DFT results

We ran r²SCAN on monoclinic In3Al2GaN5As (space group Cm) (-1.5% uniaxial strain along [010], other dimensions held) and found that its calculated band gap is 0.0 eV.
When monoclinic AlGaO3 (space group C2/c) (+0.8% biaxial strain in the (001) plane) is calculated with SOGGA, the hole mass (harmonic mean over directions) is 2.015 m_e.
We ran HSE06 on monoclinic gallium niobate (GaNbO4) (space group C2/m) (+1.5% uniaxial strain along [100]) and found that its lattice constant a is 12.69 Å, its lattice constant b is 3.758 Å, its lattice constant c is 6.598 Å, its density is 5.036 g/cm³, its mean distance to the nearest neighbour is 1.875 Å and its shortest distance from O to its first shell of neighbours is 1.785 Å. Experiment gives GaNbO4 (C2/m) a = 12.66, b = 3.792, c = 6.615 Å (diffraction, on the paper's own axes).
We ran PBEsol on CsGeSbBr6 (space group P312) (remark: without LO-TO splitting) and found that its highest zone-center phonon frequency is 192 cm-1.
When C6N6O3 (space group P21) (at 6 GPa) is calculated with PET-OMAD-S+D3(BJ) (machine-learned potential), the volume is 10 Å³/atom.
We ran PBEsol on triclinic Zn3P2O8 (space group P-1) and found that its hole mass (harmonic mean over directions) is 1.729 m_e.
When tetragonal TaTi (space group P4/nmm) (-1.5% biaxial strain in the (100) plane) is calculated with SCAN, the calculated band gap is 0.0 eV.
We ran AM05 on cubic ScHfGa4 (space group F-43m) (on the lattice of ScHfAl4) and found that its density of states within about 0.2 eV of the Fermi level is 0.380 states/eV per atom.
We ran PBEsol+DMFT on Mo3Ir (space group Pm-3n) and found that its largest lasting moment of a d shell in the paramagnet is 0.129 μB, its largest instantaneous moment of a d shell is 1.770 μB and its mass enhancement of the quasiparticles is 1.112.
When orthorhombic MnAlSi (space group Pnma) is calculated with r²SCAN (remark: doubtful), the hole mass (harmonic mean over directions) is 1.141 m_e.
When tetragonal ZrSnSe2S2 (space group P-4) (at 1.5 GPa) is calculated with rSCAN, the volume is 28 Å³/atom.
We ran PBEsol on rhombohedral KSmO2 (space group R-3m) and found that its formation energy is -2.6 eV/atom.
When L12 lanthanum tristannide (space group Pm-3m) is calculated with MACE-MPA-0 (machine-learned potential) (remark: without LO-TO splitting), the highest zone-center phonon frequency is 127 cm-1.
We ran PBEsol+D3 on rhombohedral lithium hexafluoroplumbate (Li2PbF6) (space group R3) and found that its formation energy is -2.4 eV/atom.
When orthorhombic CuSe2F (space group C2221) is calculated with WC, the calculated band gap is 0.0 eV.
We ran rVV10 on orthorhombic C4H6N2S2Ge (space group Pmmn) and found that its volume is 13 Å³/atom.
We ran PET-OMAD-S+D3(BJ) (machine-learned potential) on rhombohedral Bi2S2Se (space group R3m) and found that its shear modulus (Hill average) is 24.25 GPa, its Young's modulus (Hill average) is 61.75 GPa, its elastic constant C11 is 87.62 GPa, its elastic constant C12 is 28.42 GPa, its elastic constant C13 is 32.58 GPa and its elastic constant C33 is 54.96 GPa.
When cubic Ca8Pd (space group Fm-3m) is calculated with LDA, the volume is 35 Å³/atom.
When tetragonal Ba2Au3Pb4As (space group P-4m2) is calculated with vdW-DF-cx, the volume is 28 Å³/atom.
We ran SOGGA on Sc4PdNi3 (space group R-3m) and found that its calculated band gap is 0.0 eV.
We ran HSE06+D3(BJ) on triclinic C18H4I4N4S4 (space group P-1) (remark: doubtful) and found that its mean electron effective mass is 1.83 m_e.
When trigonal Zn2Pb3SnS6 (space group P3m1) is calculated with PBEsol (remark: doubtful), the lattice constant c is 19.83 Å.
We ran rVV10 on orthorhombic Nb2MoWS8 (space group Pmm2) and found that its formation energy is -1.0 eV/atom.
When monoclinic ZnCdGe2P2As2 (space group C2) (+1.5% shear strain between [010] and [100]) is calculated with r²SCAN, the mean electron effective mass is 0.07 m_e.
When Ca2ScSbO6 (space group Fm-3m) is calculated with HSE06, the calculated band gap is 5.6 eV.
When C14 Laves phase NbCo2 is calculated with SevenNet-l3i5 (machine-learned potential), the volume is 13 Å³/atom. As measured, NbCo2 (Fd-3m) has a volume of 12.95 Å³/atom (diffraction).
We ran PBEsol on As2S2Se (space group Pnnm) and found that its elastic Debye temperature is 313.1 K.
When tetragonal lead orthogermanate (Pb2GeO4) (space group I4/mmm) is calculated with vdW-DF-C09, the formation energy is -1.4 eV/atom.
When orthorhombic Fe4Co3PdB4 (space group Amm2) (+3.6% shear strain between [100] and [010]) is calculated with PBEsol, the net magnetic moment is 0.8 μB/atom.
When triclinic CuFeBr2I2 (space group P1) (+2% biaxial strain in the (001) plane) is calculated with HSE03, the calculated band gap is 1.8 eV.
When cubic NaAg3HfTe4 (space group P-43m) is calculated with SevenNet-l3i5 (machine-learned potential), the bulk modulus is 28 GPa.
When tetragonal dicobalt nitride (Co2N) (space group P42/mnm) is calculated with r²SCAN (remark: doubtful: two programs disagree under PBEsol), the formation energy is 0.2 eV/atom.